Calculated properties

B$_2$Ba$_2$MnO$_6$ (space group C2/m), FM state
functional: MS1
mean atomic volume: 13 Å³ per atom

carbon dioxide (space group Pnma)
functional: HSE06+D3(BJ)
remark: doubtful: it includes the strain energy of another functional's geometry
E$_f$: -1.3 eV/atom

monoclinic carbon tetrabromide, under an applied pressure of 8 GPa
functional: rVV10
softest optical mode frequency at q = 0 (negative if unstable): 29.92 cm^-1

In3Ga2N5 (space group I-4m2)
functional: r2SCAN
a-axis length: 3.383 Å
c-axis length: 24.20 Å
crystal density: 6.643 g cm⁻³
average distance from each atom to its closest neighbor: 2.065 Å

intermetallic Ti$_2$Zn$_3$Al$_3$ (space group Pmmm)
functional: PBEsol+DMFT
highest long-lived on-site d-electron moment in the paramagnetic (PM) phase: 0.159 μB
max. d-shell μ$_{inst}$: 1.699 μB
mass enhancement factor: 1.151

intermetallic V$_6$PdGa (space group Pm-3), cell parameters taken from Cr$_6$PdGa
functional: TM
near-Fermi-level density of states (DOS, window half-width ≈ 0.2 eV): 1.541 states/eV per atom

HgZnSSe (space group R3m), -3% biaxial strain in the (0001) plane
functional: PET-MAD-S 1.6+D3(BJ) (machine-learned potential)
softest optical mode frequency at q = 0 (negative if unstable): 23.77 cm^-1

ZrSe2O6 (space group P-3m1)
functional: HSE06+D3
remark: doubtful: it relaxed to a cell whose proportions differ from the given one's by over 8%
calculated direct band gap: 5.612 eV
orientationally averaged effective hole mass (harmonic average): 2.012 m_e

AsGa$_6$NP$_4$ (space group P3m1), under an applied pressure of 10 GPa
functional: PET-MAD-S 1.6 (machine-learned potential)
mean atomic volume: 17 Å³ per atom

lanthanum palladium oxide (La$_4$PdO$_7$) (space group C2/m)
functional: r2SCAN
mean atomic volume: 15 Å³ per atom
experimental value: volume = 15.51 Å³/atom (diffraction)

mercury zinc telluride (Hg$_3$Zn$_4$Te$_7$) (space group R3m), ε$_{biax}$ = -3% in the (0001) plane
functional: r2SCAN
a-axis length: 4.324 Å
c-axis length: 78.43 Å
crystal density: 6.892 g cm⁻³
average distance from each atom to its closest neighbor: 2.679 Å
shortest Te–neighbor distance in the first coordination shell: 2.629 Å
largest Te–ligand distance in the first coordination shell: 2.795 Å

gallium cobalt fluoride (GaCoF$_6$) (space group R-3), under an applied pressure of 2.5 GPa
functional: r2SCAN
mean atomic volume: 11 Å³ per atom

Bi$_2$N$_2$Pb$_3$Sr$_3$ (space group P-3m1), under an applied pressure of 2 GPa
functional: PET-OMat-S (machine-learned potential)
mean atomic volume: 27 Å³ per atom

intermetallic ScLuZr$_6$ (space group P-6m2)
functional: BEEF-vdW
near-Fermi-level density of states (DOS, window half-width ≈ 0.2 eV): 0.839 states/eV per atom

Ca2MgRh2 (space group Immm)
functional: HSE06
Debye characteristic temperature from elastic data: 296.2 K

rubidium beryllium arsenide (RbBe$_4$As$_3$) (space group P4/mmm)
functional: PBEsol
mean atomic volume: 18 Å³ per atom

indium gallium aluminum phosphide (InGa$_2$AlP$_4$) (space group I-4)
functional: HSE06
calculated direct band gap: 2.401 eV
shear modulus (VRH average): 49.09 GPa
VRH-averaged elastic modulus E: 122.7 GPa
C11: 126.8 GPa
C12: 58.56 GPa
C13: 59.53 GPa

C$_5$Si$_2$Ti$_2$V (space group P3m1), cell parameters taken from NbTi$_2$Si$_2$C$_5$
functional: PBEsol
aggregate shear-wave velocity V$_S$: 4.308 km/s
Debye characteristic temperature from elastic data: 625.9 K

C$_4$H$_7$N$_3$Te$_2$ (space group P2$_1$/c)
functional: rMS-RPBEl
remark: doubtful: it includes the strain energy of another functional's geometry
E$_f$: 0.1 eV/atom

ordered Al$_{0.5}$Ga$_{0.5}$N (space group P3m1), uniaxial strain ∥ [0001]: +1.2%
functional: PBEsol
average transverse strain: -0.226 %

titanium gallium hydride (TiGaH$_6$) (space group R-3m)
functional: HSE06
shear modulus (VRH average): 69.83 GPa
VRH-averaged elastic modulus E: 173.6 GPa
ν (Hill average): 0.243
polycrystalline longitudinal elastic wave velocity v$_l$: 7.154 km/s
aggregate shear-wave velocity V$_S$: 4.168 km/s
Debye characteristic temperature from elastic data: 742.0 K

Hg$_5$S$_2$Te$_4$Zn (space group P3m1), uniaxial strain ∥ [1-100]: +1%
functional: r2SCAN
mean atomic volume: 31 Å³ per atom

intermetallic ZrCoNi$_2$Al$_4$ (space group P4/mmm)
functional: LAK
remark: doubtful: it includes the strain energy of another functional's geometry
E$_f$: -0.4 eV/atom

Mg12Zn2In3Ga (space group P-6), +3% biaxial strain in the (10-10) plane
functional: PBEsol
near-Fermi-level density of states (DOS, window half-width ≈ 0.4 eV): 0.402 states/eV per atom
strain energy: 8.714 meV atom⁻¹
average in-plane normal stress (+ tensile, − compressive): 1.993 GPa

NiAuPd3Al (space group P-6m2)
functional: PBEsol
mean atomic volume: 14 Å³ per atom

C16H4Br4N4 (space group P-1)
functional: HSE06+D3
mean atomic volume: 14 Å³ per atom

calcium indium aluminum selenide (CaInAlSe$_4$) (space group I-4), ε$_{biax}$ = -2% in the (100) plane
functional: r2SCAN
mean atomic volume: 29 Å³ per atom

titanium niobium molybdenum oxide (TiNb$_2$MoO$_6$) (space group R3)
functional: MS-PBEl
magnetization M: 0.2 μB per atom

AsMn$_2$Na$_3$O$_6$ (space group C2/m)
functional: PBEsol
maximum site-projected spin moment: 4.336 μB

intermetallic AlTiPt$_6$ (space group P4/mmm)
functional: PBEsol
near-Fermi-level density of states (DOS, window half-width ≈ 0.2 eV): 0.504 states/eV per atom

hafnium titanium sulfide (HfTi$_2$S$_6$) (space group C2/m)
functional: rev-vdW-DF2
remark: doubtful: the gap is so narrow that the bands may be crossed or inverted
calculated direct band gap: 0.192 eV

Mg2Cu3Si-type Co$_3$GeMn$_2$
functional: HSE06
E$_f$: -0.3 eV/atom